DFT results

1. CdNi2AuN in P4/mmm, #123: GGA-PBEsol (remark: without LO-TO splitting) highest zone-center phonon 521 cm-1
2. RbKAu2C4 in P-4m2: GW (G0W0 from r2SCAN) calculated band gap 3.6 eV
3. Cu7Ge in Fm-3m, #225: HSE12s bulk modulus 117 GPa
4. RuSe2 in Pnnm: HSE mean distance to the nearest neighbour 2.449 Å, lattice constant a 4.832 Å, lattice constant b 5.941 Å, lattice constant c 3.758 Å, mean distance from the Se site to its 4 nearest neighbours 2.462 Å
5. ordered Sn0.25Si0.75S2 in P-4, #81: PET-OMAD-S (machine-learned potential) volume 23 Å³/atom
6. Ge2Sn4Se5Te in P3m1, #156, -1.5% biaxial strain in the (11-20) plane, other dimensions held: r²SCAN mean distance to the nearest neighbour 2.796 Å, shortest distance from Ge to its first shell of neighbours 2.693 Å, longest distance from Ge to its first shell of neighbours 3.079 Å
7. SrCaLa2Cu in P4/mmm: r2SCAN+SOC formation energy 0.1 eV/atom
8. Ba2ScAuO4 in P4/mmm, #123: GGA-PBEsol hole mass (harmonic mean over directions) 0.919 m_e, shear modulus (Hill average) 34.24 GPa, Young's modulus (Hill average) 91.95 GPa, elastic constant C11 174.6 GPa, elastic constant C12 52.77 GPa
9. Cu2Ga2SeTe3 in C2, #5: GGA-PBEsol calculated smallest direct gap 0.256 eV
10. Sc2GeS in R-3m, #166, on the lattice of Sc2SiS: r²SCAN mean distance to the nearest neighbour 2.682 Å, mean distance from the Ge site to its 6 nearest neighbours 2.682 Å
11. AlCl2I in C2/m, #12: MACE-MPA-0+D3(BJ) (machine-learned potential) (remark: without LO-TO splitting) highest zone-center phonon 534 cm-1
12. ordered HgS0.4Se0.6 in Imm2, #44: mBJ (remark: doubtful: the gap is so narrow that the bands may be inverted) electron effective mass 0.03 m_e
13. NaMgAsO4 in I-4, #82: SevenNet-0 (machine-learned potential) formation energy -1.9 eV/atom
14. Co5Ge in P2/m, #10: PBEsol+SOC density of states within about 0.4 eV of the Fermi level 1.307 states/eV per atom, largest spin moment on one atom 1.422 μB, largest orbital moment on one atom, in size 0.063 μB
15. rock-salt cadmium selenide, -1% biaxial strain in the (001) plane: MS-B86bl volume 23 Å³/atom [experimental value: unstrained CdSe (P63mc): volume 28.05 Å³/atom (diffraction)]
16. lithium aluminum disulfide in P-3m1, #164: DFT-LDA volume 15 Å³/atom
17. TiZr3SeTe7 in Pm: SOGGA (remark: doubtful: it includes the strain energy of another functional's geometry) formation energy -0.9 eV/atom
18. LiZnSbO4 in I-4, #82: GGA-PBEsol formation energy -1.5 eV/atom
19. Ca3Al2Se6 in R3, #146: GGA-PBEsol elastic constant C33 53.02 GPa, elastic constant C44 10.99 GPa, Poisson's ratio (Hill average) 0.300, longitudinal speed of sound in a polycrystal 3.275 km/s, transverse speed of sound in a polycrystal 1.752 km/s, elastic Debye temperature 192.6 K
20. Ti3AuN in Pm-3m, +3% biaxial strain in the (001) plane, other dimensions held: MS1 calculated band gap 0.0 eV
21. CsSrF3 in R-3c: r2SCAN+SOC calculated smallest direct gap 7.242 eV
22. CaCuAsN in P4/nmm, #129: HSE volume 16 Å³/atom
23. BCl in P4_2/nmc, #137, at 2 GPa: DFT-LDA calculated smallest direct gap 2.716 eV
24. LiAgCl2 in I-42d, #122: r²SCAN (remark: without LO-TO splitting) highest zone-center phonon 357 cm-1